{"formula": "ordered Mg0.5Zn0.5O", "sg": "P4/mmm, #123", "case": "In_Zn center, 10% In", "xc": "PBE", "lattice constant a [Å]": 3.071, "lattice constant c [Å]": 4.336, "mean distance from the doped site to its 6 nearest neighbours [Å]": 2.202, "change in volume per atom [%]": 3.140}
{"formula": "2H-LiNbS2(11-20) slab", "case": "6.7 Å film", "xc": "HSE06@PBE", "calculated band gap [eV]": 0.6}
{"formula": "CaZn3O4", "sg": "Amm2", "case": "(010) surface, 3.9 Å film", "xc": "rigid-ion Morse (force field)", "remark": "doubtful: the cells may differ in a second way, such as a distortion that only some of them made, so their differences needn't come from the stated change", "surface energy [J/m2]": 2.7}
{"formula": "ordered W0.5Mo0.5Se2", "sg": "C2/m, #12", "case": "atomically thin sheet, 2 layers", "xc": "LDA", "ionization energy [eV]": 5.4}
{"formula": "ordered CdS0.8Se0.2", "sg": "R3m, #160", "case": "neutral O_i center, 30-atom cell", "xc": "RPBE", "calculated widest gap near the Fermi level [eV]": 0.730, "calculated gap between filled and empty levels [eV]": 0.730}
{"formula": "PZT 50/50", "sg": "Amm2, #38", "xc": "PBE", "shear modulus (Hill average) [GPa]": 24.40, "Young's modulus (Hill average) [GPa]": 64.45, "Poisson's ratio (Hill average)": 0.321, "longitudinal speed of sound in a polycrystal [km/s]": 3.518, "transverse speed of sound in a polycrystal [km/s]": 1.807, "observed": "PbZr0.5Ti0.5O3 (alloy): shear modulus 30 GPa (ceramic, sample possibly porous)"}
{"formula": "Cd3HgSeTe4Zn", "sg": "C222, #21", "xc": "PBEsol", "calculated band gap [eV]": 0.2}
{"formula": "alpha-NbPd3(100) slab", "case": "7.8 Å film", "xc": "PBEsol", "surface energy [J/m2]": 2.4}
{"formula": "AgAl2CuO4(11-20) slab", "sg": "P-6m2, #187", "case": "5.8 Å film", "xc": "PBE", "surface energy [J/m2]": 1.1}
{"formula": "Hf2In2O7(010) slab", "sg": "C2/m, #12", "case": "13.5 Å film", "xc": "PBEsol", "ionization energy [eV]": 7.0}
{"formula": "C11b niobium disilicide(001) slab", "sg": "I4/mmm, #139", "case": "16.3 Å film", "xc": "LDA", "surface energy [J/m2]": 2.0}
{"formula": "barium carbonate(11-20) slab", "sg": "R3m, #160", "case": "8.1 Å film", "xc": "PBE", "mean distance to the nearest neighbour [Å]": 1.587, "distance between the film's outermost nuclei [Å]": 6.661, "shortest distance between two atoms [Å]": 1.290}
{"formula": "ordered Hf0.5Zr0.5S2", "sg": "C2/m, #12", "case": "atomically thin sheet, 2 layers", "xc": "LDA", "calculated band gap [eV]": 1.0}
{"formula": "CdHg5Te6", "sg": "P1", "case": "neutral Te interstitial, 24-atom cell, from the pure elements", "xc": "PBEsol", "remark": "doubtful: the cell, or its vacuum, may be too small for this result", "formation energy [eV]": 1.3}
{"formula": "CsCl-type cobalt aluminide(110) slab", "case": "16.2 Å film", "xc": "RPBE", "remark": "doubtful: it includes the strain energy of another functional's geometry", "surface energy [J/m2]": 1.9}
{"formula": "Si4Sn3Ge", "sg": "P-43m", "xc": "PET-OMAD-S (machine-learned potential)", "shear modulus (Hill average) [GPa]": 31.97, "Young's modulus (Hill average) [GPa]": 81.74, "highest zone-centre vibration of the computed cell [cm⁻¹]": 356.8, "energy of mixing from SiGe and SiSn in the F-43m structure [meV/atom]": 19.05, "Poisson's ratio (Hill average)": 0.278, "Vickers hardness (empirical estimate) [GPa]": 4.828}
{"formula": "zirconium monosulfide", "sg": "P6_3/mmc, #194", "xc": "PBEsol", "formation energy [eV/atom]": -1.8}
{"formula": "In2TeSe", "sg": "R3m", "case": "sheet, 2 layers", "xc": "HSE06@PBE", "calculated smallest direct gap [eV]": 1.424}
{"formula": "HfGeO4", "sg": "I41/a", "xc": "HSE06@PBE", "calculated widest gap near the Fermi level [eV]": 5.988, "calculated gap between filled and empty levels [eV]": 5.988}
{"formula": "ordered In0.25Al0.75As(010) slab", "sg": "Cm, #8", "case": "8.2 Å film", "xc": "PBE", "electron affinity [eV]": 4.0}
{"formula": "ordered RbCl0.5I0.5", "sg": "P4/mmm, #123", "xc": "HSE06@PBE", "calculated widest gap near the Fermi level [eV]": 4.396, "calculated gap between filled and empty levels [eV]": 4.396}
{"formula": "ruthenium metal", "case": "slab model of the (0001) surface, about 8 Å thick, with Ir for the outermost Ru", "xc": "vdW-DF", "calculated band gap [eV]": 0.0}
{"formula": "CsGaSe3(010) slab", "sg": "P2_1/c, #14", "case": "12.8 Å film", "xc": "vdW-DF-cx", "calculated band gap [eV]": 2.0, "observed": "bulk CsGaSe3 (monoclinic, one-dimensional chains with diselenide units, P21/c): band gap 2.17 eV (powder, UV/vis diffuse reflectance)"}
{"formula": "rutile chromium dioxide(001) slab", "sg": "P4_2/mnm, #136", "case": "5.8 Å film", "xc": "LDA", "largest spin moment on one atom [μB]": 2.518}